First-principles data

TaScCa₂O₆ [P4/mmm]; BLYP; calculated minimum direct energy gap: 2.109 eV
Ti₄CN [Cmmm]; r2SCAN; atomic volume: 12.7 Å³/atom
MgZn4Se4Te [Imm2], -2.4% biaxial strain in the (001) plane; r2SCAN; largest Zn–ligand distance in the first coordination shell: 2.592 Å; out-of-plane strain ε_⊥ for the (001) orientation: 2.767 %
Al4ZrGeS10 [Amm2]; PBEsol; reciprocal of the direction-averaged inverse hole effective mass: 0.515 m_0
Al₂CoPt₂MnTi₂ [C222], chemically ordered, C222; PET-OMat-S (machine-learned potential); atomic volume: 13.9 Å³/atom
BiScO₃ [C2/m]; HSE06; atomic volume: 14.3 Å³/atom; vs experiment: BiScO3 (C2): volume = 13.73 Å³/atom (diffraction)
Ti₂ZrPb₃O₉ [Cm]; PBEsol; atomic volume: 13.1 Å³/atom
Ni₂PdTiGe₂ [P4mm]; optB86b-vdW (remark: doubtful: it includes the strain energy of another functional's geometry); ΔE_f: -0.45 eV/atom
Al₃N₂As [Cmc2₁], +2.25% (001) biaxial strain; DD-r²SCANH; calculated minimum direct energy gap: 3.189 eV
Mo₅Ta₃ [P4/mmm]; SG4; atomic volume: 16.1 Å³/atom
PbLi₂Dy [Fm3̄m]; PBEsol+SOC; magnetic moment per atom: 1.12 Bohr magnetons per atom
AgSrTeBr [P4/nmm]; PET-OMat-S (machine-learned potential); bulk modulus: 30 GPa